We ran PBEsol on Ga$_5$AlSb$_3$As$_3$ [P3m1, trigonal] and found that its volume is 25.8 Å³/atom.
When BaNi$_2$Ga$_5$ [Immm, orthorhombic] is calculated with r²SCAN, the density of states within about 0.2 eV of the Fermi level is 0.311 states/eV per atom.
When La$_2$O$_3$ [Pnma, orthorhombic] is calculated with PBEsol, the shear modulus (Hill average) is 45.19 GPa, the Young's modulus (Hill average) is 118.8 GPa, the Poisson's ratio (Hill average) is 0.315, the longitudinal speed of sound in a polycrystal is 4.876 km/s and the transverse speed of sound in a polycrystal is 2.535 km/s.
When Y$_2$Ga$_2$Ge$_2$N [I4/mmm, tetragonal] is calculated with PET-OMat-S (machine-learned potential), the volume is 19.0 Å³/atom.
We ran HSE06 on Ru$_2$CuAl$_4$ [I4/mmm, tetragonal] and found that its volume is 14.2 Å³/atom.
We ran r²SCAN on GaAl$_3$N$_2$P$_2$ [P3m1, trigonal] (+1.5% biaxial strain in the (11-20) plane) and found that its calculated band gap is 0.00 eV.
We ran LC-ωPBE on FeSbO$_4$ [C2, monoclinic] and found that its largest spin moment on one atom is 4.161 μB.
When Ba$_2$LaTaO$_6$ [R-3, rhombohedral] (+0.75% uniaxial strain along [1-100]) is calculated with BEEF-vdW, the volume is 16.6 Å³/atom.
Measurements on ZnGeAs2 (I-42d) at ambient pressure find a volume of 22.40 Å³/atom (diffraction). We ran B1WC on chalcopyrite ZnGeAs$_2$ (at 0.5 GPa) and found that its volume is 22.0 Å³/atom.
We ran r²SCAN on Cd$_7$HgS$_7$Se [R3m, rhombohedral] (+1% uniaxial strain along [0001]) and found that its mean transverse strain is -0.317 %.
When Re$_{13}$Fe$_3$ [Amm2, orthorhombic] is calculated with PBEsol+DMFT, the calculated band gap is 0.00 eV.
When Hf$_2$S$_3$ [C2/m, monoclinic] is calculated with mBEEF, the density of states within about 0.2 eV of the Fermi level is 0.398 states/eV per atom.
When BiNbO$_4$ [Cmc2$_1$, orthorhombic] (+1% uniaxial strain along [100]) is calculated with PBEsol, the hole mass (harmonic mean over directions) is 1.401 m_e, the energy relative to the unstrained cell is 1.156 meV/atom and the uniaxial stress, positive in tension is 2.794 GPa.
We ran PBEsol on MgVRh$_2$ [Fm-3m, cubic] and found that its net magnetic moment is 0.15 μB/atom.
We ran r²SCAN on ScAgGe$_2$ [P4/nmm, tetragonal] and found that its bulk modulus is 91 GPa.
When Pb2Nb2O7 [C2/m] is calculated with PBEsol, the calculated smallest direct gap is 2.559 eV.
We ran PBEsol+D3(BJ) on C$_{22}$Cl$_{14}$ [C2/m, monoclinic] and found that its hole mass (harmonic mean over directions) is 1.022 m_e.
We ran PBEsol on tetragonal perovskite KNbO$_3$ (-2% biaxial strain in the (110) plane) (remark: doubtful) and found that its hole mass (harmonic mean over directions) is 1.430 m_e.
When TiMoS$_2$Te$_2$ [P-6m2, hexagonal] (+0.75% biaxial strain in the (0001) plane) is calculated with rev-vdW-DF2, the lattice constant a is 3.461 Å, the lattice constant c is 12.63 Å, the density is 5.867 g/cm³, the mean distance to the nearest neighbour is 2.599 Å, the shortest distance from Ti to its first shell of neighbours is 2.479 Å and the longest distance from Ti to its first shell of neighbours is 2.479 Å.
We ran HSE06 on FeRuPtAu$_5$ [Pmm2, orthorhombic] and found that its formation energy is 0.09 eV/atom.
When AgCuIn$_2$Te$_4$ [I-42m, tetragonal] is calculated with r²SCAN, the onset of strong absorption (10 per μm) is 1.427 eV, the reflectance at 589 nm is 29.48 %, the refractive index at 589 nm is 3.059, the extinction coefficient at 589 nm is 0.935, the refractive index at 193 nm is 1.499 and the extinction coefficient at 193 nm is 2.103.
We ran MACE-MPA-0 (machine-learned potential) on rock salt BaS [Fm-3m, cubic] (+0.8% biaxial strain in the (111) plane) and found that its energy relative to the unstrained cell is 1.029 meV/atom and its mean in-plane stress, positive in tension is 0.607 GPa.
When BeMg$_4$Te$_5$ [I-4, tetragonal] is calculated with PET-MAD-S 1.6 (machine-learned potential), the lowest optical phonon at the zone centre (negative if imaginary) is 63.57 cm⁻¹.
We ran r²SCAN on Sr$_4$AuCu$_3$ [Pmm2, orthorhombic] and found that its density is 5.351 g/cm³, its mean distance to the nearest neighbour is 2.884 Å, its lattice constant a is 4.426 Å, its lattice constant b is 4.483 Å, its lattice constant c is 11.54 Å and its mean distance from the Sr site to its 7 nearest neighbours is 3.289 Å.
We ran HISS on Zr4Ir4Si3Ge [Pm] (-1.5% uniaxial strain along [100]) and found that its volume is 15.8 Å³/atom.
When IrSbS [P2$_1$/c, monoclinic] is calculated with r²SCAN, the calculated smallest direct gap is 1.329 eV.
We ran PET-OMat-S (machine-learned potential) on YSc$_2$Pd$_3$ [P4/mmm, tetragonal] (at 2.5 GPa) and found that its volume is 18.9 Å³/atom.
When AgCd$_2$InS$_4$ [I-42m, tetragonal] is calculated with PBEsol, the volume is 24.3 Å³/atom.
When Y$_3$TaO$_7$ [Cmcm, orthorhombic] (-1% biaxial strain in the (010) plane) is calculated with r²SCAN (remark: doubtful), the mean electron effective mass is 1.02 m_e.
We ran r2SCAN+D4 on B$_6$NP$_5$ [Pmm2, orthorhombic] (+1.5% biaxial strain in the (001) plane) and found that its hole mass (harmonic mean over directions) is 0.286 m_e and its median energy of the optical transitions is 6.605 eV.
We ran r2SCAN+D3(BJ)-ATM on C$_{14}$H$_{12}$Br$_4$ [P-1, triclinic] (remark: doubtful) and found that its hole mass (harmonic mean over directions) is 1.986 m_e.
We ran r²SCAN on Rh$_2$Pt$_4$In$_7$Sn [Pm, monoclinic] (+1.6% uniaxial strain along [100]) and found that its volume is 20.9 Å³/atom.